DFT results

compound & symmetry & case & functional & remark & result & experiment \\
\hline
SrPt6As2 & Pa-3, No. 205 & - & DFT-r2SCAN & - & intermediate principal plasma energy normalized to the largest 1; integrated solar absorptance A_sol of an optically flat surface 43 %; visible light transmittance of a film 10 nm thick 26 %; LSPR quality factor −ε′/ε″ (λ = 532 nm) 0.03; spectral reflectance at 532 nm 51 %; polarization contrast in reflectance at 532 nm 0 points & - \\
DyTiSbO6 & Pna21, No. 33 & - & DFT-r2SCAN & - & B_0 189 GPa & - \\
Hf3Ni3Sb4 & I-43d, No. 220 & - & AMSET without the carriers' screening of phonons (r2SCAN's bands fitted to HSE06's, with spin-orbit coupling) & - & polar optical phonon (POP) fraction of intrinsic electron scattering at 600 K 97 %; ratio of the maximum n-type power factor along the best axis to the worst-axis power factor at the same carrier concentration (AMSET, 600 K) 1.0; n-type PF_max at 600 K (AMSET, best axis) 31.7 μW/(cm K²); electrical conductivity at an electron concentration of 10¹⁹ cm⁻³ and 600 K (AMSET) 179 S/cm; AMSET-calculated mobility at 600 K for an electron concentration of 10¹⁹ cm⁻³ 111 cm² V⁻¹ s⁻¹ & - \\
SrMg4Ga2 & Cmmm, No. 65 & - & r2SCAN, with independent particles & - & film extinction coefficient at 193 nm 1.52; optical constant n of the film at a wavelength of 193 nm 0.48 & - \\
Ba2Zr7O16 & R-3, No. 148 & - & DFT-r2SCAN & - & B_0 187 GPa & - \\
Nb4GaC2(10-10) & P63/mmc, No. 194 & - & DFT-r2SCAN & - & specific surface energy 2.4 J/m^2 & - \\
rock-salt TiC & - & - & DFT-r2SCAN & - & rms Fermi velocity 6.94 10⁵ m/s; plasma energy along the a direction 3.89 eV; ħω_p,b 3.89 eV; plasma frequency along the c axis 3.89 eV & - \\
ZnV3O7 & Pnma & - & DFT-r2SCAN & - & ρ 4.10 g/cm3; energy relative to competing phases 48 meV per atom; energy of cohesion 5.63 eV/atom & - \\
HfNb2Mo & Immm, No. 71 & - & r2SCAN, with independent particles & - & film extinction coefficient at 193 nm 2.72; optical constant n of the film at a wavelength of 193 nm 1.15; thickness giving an optical density (OD) of 3 at a wavelength of 193 nm 40 nm & - \\
GaAlN2 & P3m1, No. 156 & - & DFT-r2SCAN & - & lattice thermal conductivity along the most conductive direction at 300 K (r2SCAN) 213.18 W/(m·K) & - \\
calcite-type MgCO3 & - & - & r2SCAN+U & - & four-phonon contribution to the total scattering rate of heat-carrying phonons at 300 K (BTE, r2SCAN+U) 12.2 % & - \\
LaYAu2 & Amm2, No. 38 & - & DFT-r2SCAN & - & average volume per atom 26 Å³ per atom & - \\
Mg3WO6 & P21/c, No. 14 & carriers: electrons & DFT-HSE06 & - & smallest principal electron effective mass (HSE06) 1.45 m_e; largest principal electron effective mass (HSE06) 2.43 m_e; assured DOS mass m_d* for electrons from HSE06 1.55 m_e; HSE06 Fermi surface complexity factor for electrons 1.7; assured electron Fermi-surface complexity factor N_v*K* at the HSE06 level 0.9; smallest HSE06-calculated vertical energy difference between the electron band and the next band near the CB edge 0.02 eV & - \\
Co3Ga2Ge & Cmmm, No. 65 & - & DFT-r2SCAN & - & rms Fermi velocity 6.30 10⁵ m/s; plasma energy along the a direction 5.73 eV; ħω_p,b 5.17 eV; plasma frequency along the c axis 5.62 eV & - \\
MgHg3S4 & I-42m, No. 121 & temperature: 900, bands: hse06, carriers: holes, doping: 19 & phonons at Γ and the response to a field (r2SCAN+rVV10) & - & static dielectric constant ε_s (AMSET input) 16.3; effective polar optical phonon energy 21 meV & - \\
Cd2Ge3O8 & P4332, No. 212 & - & DFT-r2SCAN & - & G 38 GPa; elastic modulus 106 GPa & - \\
GaGeO3 & P-31m, No. 162 & - & Boltzmann equation in r2SCAN & - & proportion of κ_L due to wave-like phonon tunnelling at 300 K (Boltzmann equation, r2SCAN) 1.58 %; lattice thermal conductivity anisotropy ratio κ_max/κ_min at 300 K (BTE, r2SCAN) 1.49; lowest principal lattice thermal conductivity at 300 K from the phonon Boltzmann equation with r2SCAN force constants 20.09 W/(m·K); average frequency-normalised phonon broadening at 300 K at the r2SCAN level 1.3 %; average lattice thermal conductivity at 300 K (r2SCAN) 26.68 W/(m·K) & - \\
half-Heusler LuNiSb & - & - & DFT-r2SCAN & - & largest eigenvalue of κ_lat (r2SCAN, phonon BTE, T = 300 K) 11.22 W/(m·K) & - \\
CdMnAl4S8 & P-4, No. 81 & - & r2SCAN+rVV10 & - & average volume per atom 22 Å³ per atom & - \\
Cd4TeSe3 & Pmm2, No. 25 & - & AMSET without the carriers' screening of phonons (r2SCAN's bands fitted to HSE06's, with spin-orbit coupling) & - & polar optical phonon (POP) fraction of intrinsic electron scattering at 900 K 95 %; ratio of the maximum n-type power factor along the best axis to the worst-axis power factor at the same carrier concentration (AMSET, 900 K) 1.0; n-type PF_max at 900 K (AMSET, best axis) 4.4 μW/(cm K²); electrical conductivity at an electron concentration of 10¹⁹ cm⁻³ and 900 K (AMSET) 138 S/cm; AMSET-calculated mobility at 900 K for an electron concentration of 10¹⁹ cm⁻³ 86 cm² V⁻¹ s⁻¹ & - \\
triclinic CuWO4 & P-1 & - & DFT-r2SCAN & - & largest atomic magnetic moment 0.68 μB; net magnetization 0.00 T; magnetic energy difference ΔE = E_other − E_FM (lowest-energy other order) -15 meV per magnetic atom & ordered moment 0.67 μB (triclinic cuproscheelite, for Cu) \\
Pb2CdTeO6 & C2/c & - & a fit to the RPA's screening (on r2SCAN's bands) & - & range-separation parameter of the model dielectric function 1.37 Å⁻¹ & - \\
Bi2MgMnO6 & R3 & - & r2SCAN+U, with HSE06's ε∞ & - & wavenumber of the highest vibrational mode at the Brillouin zone center with TO–LO splitting 684 cm-1; maximum principal refractive index n_max 2.48 & - \\
Ca2BeN2 & C2/m, No. 12 & - & DFT-HSE06 & - & calculated smallest direct band-gap energy E_g,dir 2.27 eV & - \\
PuNi2Ge2 & I4/mmm & - & DFT-r2SCAN & - & calculated VBM–CBM gap 0.0 eV & - \\
PbSc2S4 & Pnma, No. 62 & - & DFT-r2SCAN & - & ρ 4.65 g/cm3; energy relative to competing phases -5 meV per atom; energy of cohesion 5.01 eV/atom & PbSc2S4 (orthorhombic): density 4.711 g/cm³ (X-ray density) \\
MgTa2O6 & P42/mnm & - & MPB, on r2SCAN with the gap of HSE06 & - & min. wavelength for anomalous dispersion (negative β_2) in a waveguide 602 nm & - \\
CuHgSI & Pna21, No. 33 & - & DFT-r2SCAN & - & G 13 GPa; elastic modulus 34 GPa & - \\
NiMnF6 & R-3 & - & Boltzmann equation in r2SCAN+U & without scattering by spins & κ_lat anisotropy ratio (max/min) at 300 K from BTE calculations using r2SCAN with a Hubbard U correction 1.39; smallest principal value of the lattice thermal conductivity tensor at 300 K from the Boltzmann transport equation with r²SCAN+U 8.35 W/(m·K); orientation-averaged phonon thermal conductivity at T = 300 K from r²SCAN+U Boltzmann transport calculations 9.44 W/(m·K); κ_l,avg at T = 300 K and grain size d = 20 nm from r²SCAN+U 4.1 W/(m·K) & - \\
Ba2Cu6P5 & I4/mmm, No. 139 & - & r2SCAN+rVV10 & - & G 41 GPa; elastic modulus 106 GPa & - \\
Ba2ZnTeO6 & C2/m & (100) surface & DFT-r2SCAN & - & specific surface energy 0.9 J/m^2 & - \\
Nd2Rh3Al9 & Cmcm & (010) surface & DFT-PBEsol & - & specific surface energy 1.8 J/m^2 & - \\